{"formula": "MgCdZn2O4", "sg": "P3m1", "case": "(11-20) surface, 8.4 Å film", "xc": "GGA-PBE", "electron affinity [eV]": 4.49}
{"formula": "OsSbS", "sg": "P2₁/c", "xc": "HSE", "calculated band gap [eV]": 1.93, "experiment": "band gap = 1.2 eV (powder, 300 K, handbook value)"}
{"formula": "RuIr", "sg": "P3̄m1", "case": "(101̄0) facet, 7.0 Å film", "xc": "GGA-PBE", "calculated band gap [eV]": 0.00}
{"formula": "HfTi₄N₅", "sg": "I4/m", "case": "neutral Ti-site vacancy, 30-atom cell, from the pure elements", "xc": "GGA-PBE", "formation energy [eV]": 2.61}
{"formula": "monoclinic GaAlO₃", "sg": "C2/m", "xc": "PBE+D3", "calculated smallest direct gap [eV]": 3.260, "experiment": "GaAlO3 (alloy, R-3c): band gap = 6.45 eV (film, XPS energy-loss onset)"}
{"formula": "WMoO6", "sg": "Pm", "case": "sheet, 1 layer", "xc": "rev-vdW-DF2", "calculated smallest direct gap [eV]": 2.143}
{"formula": "Zn₅S₂SeTe₂", "sg": "Imm2", "case": "(010) facet, 4.1 Å film", "xc": "GGA-PBE", "ionization energy [eV]": 5.13}
{"formula": "Mg₅CdO₆", "sg": "C2/m", "case": "(100) facet, 9.2 Å film", "xc": "GGA-PBE", "electron affinity [eV]": 3.44}